DFT results

cobalt(II) hydrogencyanamide [Pnnm] was studied in r2SCAN meta-GGA, where its volume equals 10 Å³ per atom. In experiments on it, the volume is 10.48 Å³/atom (293 K, diffraction). La2Co2Rh3B4 [Fmmm] was studied in r2SCAN meta-GGA, where its volume equals 13 Å³ per atom. Pt$_6$CuSb (platinum copper antimonide) [P4/mmm] was studied in r2SCAN meta-GGA, where its volume equals 16 Å³ per atom. Within r2SCAN meta-GGA, YTaN$_2$ (yttrium tantalum nitride) [R$\bar{3}$m] is found to have a volume of 12 Å³ per atom.